With MACE-MPA-0 (machine-learned potential), we obtain for rhombohedral ordered AlP0.5Sb0.5 (R3m, #160) (biaxial ε∥ = -1%, (0001) plane) (remark: without LO-TO splitting) a highest optical phonon frequency at Γ of 414 cm-1.

Calculations on tetragonal Pb2ZrRuO6 (P4/mmm, #123) with MACE-MPA-0 (machine-learned potential) (remark: without LO-TO splitting) yield a highest optical phonon frequency at Γ of 694 cm-1.

Calculations on MgZn5O6 (Cm) with rigid-ion Morse (force field) (remark: without LO-TO splitting) yield a highest optical phonon frequency at Γ of 668 cm-1.

With PET-MAD-S 1.6 (machine-learned potential), we obtain for monoclinic Ge3SSeTe (Cm, #8) (remark: without LO-TO splitting) a highest optical phonon frequency at Γ of 245 cm-1.

With DFT-PBEsol, we obtain for orthorhombic ordered Sn0.5Si0.5O2 (Cmmm, #65) (remark: without LO-TO splitting) a highest optical phonon frequency at Γ of 826 cm-1.

Calculations on trigonal Zr4Mo2ON (P-3m1, #164) with PET-MAD-S 1.6 (machine-learned potential) (remark: without LO-TO splitting) yield a highest optical phonon frequency at Γ of 448 cm-1.

With PET-MAD-S 1.6 (machine-learned potential), we obtain for LaYSb2 (P4/mmm) (remark: without LO-TO splitting) a highest optical phonon frequency at Γ of 148 cm-1.

With DFT-PBEsol, we obtain for trigonal InAl2As2Bi (P3m1, #156) (remark: without LO-TO splitting) a highest optical phonon frequency at Γ of 328 cm-1.

Calculations on rock salt InN (biaxial ε∥ = +0.75%, (001) plane) with SevenNet-0 (machine-learned potential) (remark: without LO-TO splitting) yield a highest optical phonon frequency at Γ of 307 cm-1. Experiment gives InN (F-43m) a highest zone-centre phonon of 457 cm⁻¹ (film, Raman scattering).

Calculations on zinc blende GeC (+3.6% uniaxial deformation along [111]) with PET-OMAD-S (machine-learned potential) (remark: without LO-TO splitting) yield a highest optical phonon frequency at Γ of 649 cm-1.

Calculations on tetragonal BaCaTiO4 (I4mm, #107) with rigid-ion Morse (force field) (remark: without LO-TO splitting) yield a highest optical phonon frequency at Γ of 689 cm-1.

Calculations on wurtzite InSb with DFT (r2SCAN) (remark: without LO-TO splitting) yield a highest optical phonon frequency at Γ of 176 cm-1. Experiment gives InSb (zincblende, F-43m) a highest zone-centre phonon of 179.6 cm⁻¹ (300 K, polarized micro-Raman).